* AcRu4B4 in P42/n, (110) surface, another cut: r2SCAN surface energy 2.1 J/m²
* AgGaTeS in Pmm2: r²SCAN+rVV10 volume 25 Å³ per atom
* Li4BaNi in P4/nbm: r2SCAN density 2.55 g/cm³, energy above competing phases 149 meV/atom, cohesive energy 2.02 eV/atom, states at Fermi level 0.48 per eV per atom
* CsMgH₃ in R-3m: r2SCAN volume 17 Å³ per atom
* Sr₄ZrTe₂O₁₂ in P-1: r2SCAN volume 14 Å³ per atom
* V₂CN in P6₃/mmc, (10-13) face: r²SCAN+rVV10 surface energy 3.1 J/m²
* PaO(PO₄) in C2/c: HSE06 computed least direct gap 5.02 eV
* UHf₂Hg₂ in I4/mmm: r2SCAN density 14.86 g/cm³, energy above competing phases 210 meV/atom, cohesive energy 3.75 eV/atom, states at Fermi level 0.82 per eV per atom
* ScGeSbO6 in P42nm: r2SCAN computed band gap 2.7 eV
* Si: silicon with 1 N and 1 H added, and 3 Si removed, in charge state −2, structure 40558a: r2SCAN energy from the start -1.94 eV
* AlWO₄ in C2/m, no spin: r2SCAN volume 10 Å³ per atom; vs experiment: AlWO4 (C2/m): volume 9.78 Å³/atom (diffraction)
* LiAlGeO₄ in Imma: r2SCAN shear modulus 103 GPa, Young's modulus 255 GPa